Calculated properties

At the DFT-HSE06 level, LiNi4Zn4GaGe2 (Imma, #74) shows a theoretical bandgap energy of 0.00 eV.
At the DD-r2SCANH level, beta-silicon nitride (P63/m, #176) shows a theoretical bandgap energy of 6.97 eV. When Si3N4 (amorphous) is measured, the band gap is 5.0 eV (approximate value).
According to DFT-r2SCAN, Lu3Ga5O12 (lutetium gallium garnet) (Ia-3d, #230) has a theoretical bandgap energy of 4.05 eV. Measurements on Lu3Ga5O12 (Ia-3d) find an optical gap of 5.53 eV (295 K, absorption onset).
At the DFT-r2SCAN level, Ni2Ge2P (P21/m, #11) shows a theoretical bandgap energy of 0.00 eV.
At the DFT-r2SCAN level, BeGa2O4 (R-3) shows a theoretical bandgap energy of 3.78 eV.
According to DFT-HSE06, La12OCl34 (Pm, #6) has a theoretical bandgap energy of 5.57 eV.
At the DFT-HSE06 level, Sr4Al6O13 (I-43m, #217) shows a theoretical bandgap energy of 4.88 eV.
According to DFT-r2SCAN, Li3Fe3Ga2Se8 (P-4) has a theoretical bandgap energy of 0.00 eV.
According to r2SCAN+rVV10, CaCdSe2 (P3m1) has a theoretical bandgap energy of 1.52 eV.
At the DFT-HSE06 level, KTaTeO6 (Imma, #74) shows a theoretical bandgap energy of 4.25 eV.
At the DFT-r2SCAN level, LiLa2BiO6 (P21/c, #14) shows a theoretical bandgap energy of 2.94 eV.
According to DFT-r2SCAN, BiGaO3 (Ia-3, #206) has a theoretical bandgap energy of 3.00 eV.
At the DD-r2SCANH with spin-orbit coupling level, Ba2ZrTiS6 (Pc, #7) shows a theoretical bandgap energy of 1.35 eV.
At the DFT-r2SCAN level, Ac2NiSi (Amm2, #38) shows a theoretical bandgap energy of 0.00 eV.
According to DFT-HSE06, Se48S7 (C2, #5) has a theoretical bandgap energy of 2.60 eV.
According to DFT-HSE06, Cs2TeBrClF4 (P21/c, #14) has a theoretical bandgap energy of 4.60 eV.